NH4Be2(BO3)F2 [No. 146] was studied in r²SCAN+rVV10, where its mean atomic volume equals 8.2 A^3/atom.
Cs8(NO2)(N3)7 [No. 7] was studied in HSE06, where its calculated VBM–CBM gap equals 4.27 eV.
Li3Ge [No. 166] was studied in r²SCAN, where its theoretical density equals 2.59 g/cm³, its formation energy with respect to competing phases equals -1 meV/atom, its atomization energy per atom equals 2.53 eV per atom and its density of states at the Fermi level equals 0.15 per eV per atom.
Within PBEsol, Sc3C2F [No. 63] is found to have an E_surf for the lowest-energy termination of the most easily formed face of 0.98 J/m^2 and a work function Φ for the most stable facet and termination of 3.27 eV.
As on Se's site in Ag2In2Se3S [C2] was studied in r²SCAN+rVV10, against HSE06's band edges, where its distance of the deepest charge transition level from the closer band edge equals 0.45 eV, its energy of the defect's acceptor level (E_VBM = 0) equals 0.72 eV, its classical capture barrier equals 0.47 eV and its acceptor-related photoluminescence band maximum ħω_max equals 0.55 eV.
Within r²SCAN+rVV10, Rb3Al2H3F6 [No. 176] is found to have a mean atomic volume of 21.6 A^3/atom.
Within r²SCAN, the (21-30) surface of LuGaO3 [P63cm] is found to have a surface energy σ of 1.17 J/m^2.
Within r²SCAN, ScZr2VN4 [No. 65] is found to have a net magnetic moment μ of 0.00 μ_B/atom.
LiPaO3 [No. 20] was studied in r²SCAN+rVV10, where its theoretical density equals 8.33 g/cm³, its formation energy with respect to competing phases equals 95 meV/atom and its atomization energy per atom equals 6.76 eV per atom.
LiIn9SnSe4S12 [No. 25] was studied in r²SCAN+rVV10, where its calculated smallest direct gap equals 0.31 eV.
Within r²SCAN, Fe3Co2Si5 [No. 19] is found to have a theoretical density of 6.58 g/cm³, a formation energy with respect to competing phases of 3 meV/atom, an atomization energy per atom of 5.05 eV per atom and a density of states at the Fermi level of 0.21 per eV per atom.
hexagonal BaAl2O4 [P63] was studied in r²SCAN, where its theoretical density equals 4.07 g/cm³, its formation energy with respect to competing phases equals -23 meV/atom and its atomization energy per atom equals 6.27 eV per atom.
Within RPBE, the (1 1 0) facet of Zr3Ru4Bi [No. 229] (slab: large) is found to have a DFT (RPBE) adsorption energy for H* of -0.87 eV, a DFT (RPBE) adsorption energy for N* of -1.19 eV and a DFT-RPBE ΔΔE_ads(H − N) of 0.32 eV.
Within r²SCAN+rVV10, Li2MgSnS4 [No. 7] is found to have a shear modulus of 17 GPa and a Young's modulus of 44 GPa.
Within r²SCAN, Ni2CuIn6 [I4/mcm] is found to have a heat of formation of -0.10 eV per atom.
K16B8O21 [P1] was studied in HSE06, where its calculated smallest direct gap equals 5.28 eV, its theoretical density equals 2.49 g/cm³ and its formation energy with respect to competing phases equals 22 meV/atom.
CrPO4 [No. 12] was studied in r²SCAN, where its mean atomic volume equals 10.4 A^3/atom. In experiments on CrPO4 (Imma), the volume is 11.74 Å³/atom (diffraction).
Within r²SCAN, Nd4C3O4 [No. 10] is found to have a heat of formation of -2.22 eV per atom.
CsTi3PbBi3 [No. 166] was studied in r²SCAN+rVV10, where its shear modulus equals 18 GPa and its Young's modulus equals 46 GPa.
Within r²SCAN, Fe6CoSb4 [No. 123] is found to have a net magnetic moment μ of 1.66 μ_B/atom.
Within PBEsol, Ti5W4Al2B4C5 [No. 194] is found to have a mean atomic volume of 10.7 A^3/atom.
Pt2GaO6 [No. 136] was studied in r²SCAN, where its theoretical density equals 9.75 g/cm³, its formation energy with respect to competing phases equals -7 meV/atom, its atomization energy per atom equals 4.48 eV per atom and its density of states at the Fermi level equals 0.36 per eV per atom.
Zn2SnSiN4 [No. 31] was studied in DD-r²SCANH with spin-orbit coupling, where its excess of the smallest direct bandgap over the fundamental bandgap at the DD-r2SCANH level equals 0.00 eV.
Within r²SCAN+rVV10, PbHg10Ge4Te20 [No. 82] is found to have a mean atomic volume of 33.1 A^3/atom.
Within r²SCAN, the (3 0 1) facet of NaCu4Cd2ZnGa4 [No. 127] is found to have a surface energy σ of 0.86 J/m^2.
ReSiB [I4mm] was studied in r²SCAN, where its shear modulus equals 206 GPa and its Young's modulus equals 498 GPa.
Rb2SrO2 [No. 166] was studied in HSE06, where its net magnetic moment μ equals 0.00 μ_B/atom.
PbMoSbO4 [No. 84] was studied in r²SCAN+U+rVV10, where its shear modulus equals 15 GPa and its Young's modulus equals 43 GPa.
K2NaInSb2 [No. 72] was studied in r²SCAN+rVV10, where its calculated VBM–CBM gap equals 0.84 eV.
La2GaOBrF [No. 63] was studied in r²SCAN+rVV10, where its theoretical density equals 6.16 g/cm³, its atomization energy per atom equals 5.57 eV per atom and its density of states at the Fermi level equals 0.281 per eV per atom.
Within r²SCAN+rVV10, LiReO2F4 [No. 113] is found to have a heat of formation of -2.45 eV per atom.
Ag8Hg3Sn4TcTe8Se8 [No. 5] was studied in r²SCAN+rVV10, where its theoretical density equals 6.36 g/cm³, its formation energy with respect to competing phases equals 120 meV/atom and its atomization energy per atom equals 2.95 eV per atom.